First-principles data

SrGa2S4 (Fddd) was studied in vdW-DF2, where its calculated minimum direct energy gap equals 2.45 eV.
Within SCAN, rock-salt BaO (Fm-3m, #225) is found to have a C33 of 133 GPa, a C44 of 35.1 GPa and a C66 of 35.1 GPa. In experiments on it, the C44 is 34 GPa (NaCl structure).
griceite (LiF) was studied in PBE0, where its ω_max(Γ) with LO-TO splitting equals 651 1/cm and its LO phonon frequency at Γ equals 651 1/cm. Experimentally, it has a zone-centre LO phonon of 659 cm⁻¹ (NaCl type).
Within PBEsol, γ-Ag2WO4 (Fd-3m) is found to have an E_f of -1.2 eV atom⁻¹. In experiments on Ag2WO4 (phase not stated), the formation enthalpy is -965.71 kJ/mol, or -1.4298 eV/atom.
ZrSeS (P3m1, #156) was studied in rev-vdW-DF2, where its lattice constant a equals 3.712 Å and its length of lattice vector c equals 5.991 Å.
natrotantite (Na2Ta4O11) was studied in SCAN, where its E_f equals -3.0 eV atom⁻¹.
Within PBE, A15 Mo3Ga (Pm-3n) is found to have an E_f of -0.2 eV atom⁻¹. Experimentally, it has a formation enthalpy of -66.4 kJ/mol (powder, high-temperature direct synthesis calorimetry).
α-KHF2 was studied in RPBE, where its calculated Eg equals 6.8 eV.
CsSbSe2 (P21/c) was studied in PBE0, where its V/N equals 38 Å³ per atom. In experiments on it, the volume is 35.65 Å³/atom (diffraction).
P-phase NaNbO3 (Pbcm, #57) was studied in vdW-DF2, where its lattice constant a equals 5.607 Å, its unit-cell parameter b equals 5.702 Å and its length of lattice vector c equals 15.725 Å. When it is measured, a = 5.514, b = 5.562, c = 15.55 Å (diffraction, on the paper's own axes).
Within HSE06, ReO3-type ScF3 is found to have a static relative permittivity of 7.
Within r2SCANh, Aurivillius-phase SrBi2Nb2O9 (Cmc2_1, #36) is found to have a lattice constant a of 24.929 Å, a unit-cell parameter b of 5.559 Å and a length of lattice vector c of 5.580 Å. Experimentally, SrBi2Nb2O9 (Cmc21) has a = 25, b = 5.506, c = 5.506 Å (diffraction, on the paper's own axes).
Within LAK, AlB2-type HfB2 is found to have a G_iso of 258 GPa, an orientation-averaged Young's modulus of 583 GPa, an isotropic Poisson ratio ν of 0.128, a C11 of 631 GPa, a C12 of 62.8 GPa and a C13 of 124 GPa. As measured, HfB2 (P6/mmm) has a shear modulus of 228 GPa, a Young's modulus of 480 GPa (hexagonal) and a Poisson's ratio of 0.12 (AlB2 type).
spinel Fe2GeO4 was studied in HSE06+D3 (remark: D3 may have made this false), where its lattice constant a equals 8.373 Å. In experiments on it, a = 8.411 Å (spinel, normal spinel).
Within PBE, YCd4O(BO3)3 (Cm, #8) is found to have a lattice constant a of 8.007 Å, a unit-cell parameter b of 15.917 Å, a length of lattice vector c of 3.531 Å and an angle β between lattice vectors a and c of 100.16 degrees.
Within r2SCAN+rVV10, SiP2O7 (Pa-3, #205) (remark: the highest of several) is found to have a LO phonon frequency at Γ of 1350 1/cm.
RbSb (P2_12_12_1, #19) was studied in HSE06+D3, where its V/N equals 39 Å³ per atom. Measurements on it find a volume of 42.17 Å³/atom (diffraction).
galena (PbS) was studied in r2SCAN+D3, where its lattice constant a equals 5.940 Å. Experiment gives it a = 5.936 Å (cubic, 299 K).
Within HSE06, corrected for spin-orbit coupling, double perovskite Sr2YTaO6 is found to have an E_f of -3.3 eV atom⁻¹.
Within vdW-DF3-opt2, HfAu (P4/nmm, #129) is found to have a lattice constant a of 3.481 Å and a length of lattice vector c of 6.308 Å. When it is measured, a = 3.46 Å (TiCu type (B11)).
Sb2O5 (C2/c, #15) was studied in HSE06, where its calculated minimum direct energy gap equals 2.47 eV.
YCu2 (Imma, #74) was studied in HSE06, where its compression modulus equals 77 GPa.
Ba3GeS5 (Pnma, #62) was studied in rVV10, where its calculated Eg equals 1.9 eV. When it is measured, the band gap is 3.0 eV (orthorhombic, single crystal).
Within rev-vdW-DF2, Cs2PdSe8 (I4_1/acd, #142) is found to have a V/N of 33 Å³ per atom.
Within r2SCAN0, spinel LiTi2O4 (Fd-3m, #227) is found to have a V/N of 11 Å³ per atom. Experiment gives it a volume of 10.55 Å³/atom (diffraction).
MgFe2O4 (Imma) was studied in AM05 (remark: without LO-TO splitting), where its highest Γ-point phonon frequency equals 618 1/cm.
AsI3 (R-3, #148) (geometry from r2SCAN plus rVV10 nonlocal correlation) was studied in G0W0 from r2SCAN, where its calculated minimum direct energy gap equals 3.18 eV.
Within B3LYP, FeSb2O4 (P4_2/mbc, #135) is found to have a V/N of 17 Å³ per atom. In experiments on it, the volume is 15.58 Å³/atom (diffraction).
Within PBE+D3, CuAlTe2 (I-42d, #122) is found to have a lattice constant a of 6.004 Å and a length of lattice vector c of 11.936 Å. In the lab, CuAlTe2 (I-42d) shows a = 5.976, c = 11.8 Å (chalcopyrite, 298 K).
Within r2SCAN0, Cs2NaBiCl6 (Fm-3m, #225) (geometry from r2SCAN plus rVV10 nonlocal correlation) is found to have a calculated minimum direct energy gap of 5.87 eV.
Within mTASK, LiBa4Ga5Se12 (P-42_1c, #114) (geometry from r2SCAN plus rVV10 nonlocal correlation) is found to have a calculated minimum direct energy gap of 3.49 eV.
Within LDA, Ba3Er2P4S16 (Pbcn) is found to have a V/N of 23 Å³ per atom. Experiment gives it a volume of 24.56 Å³/atom (293 K, diffraction).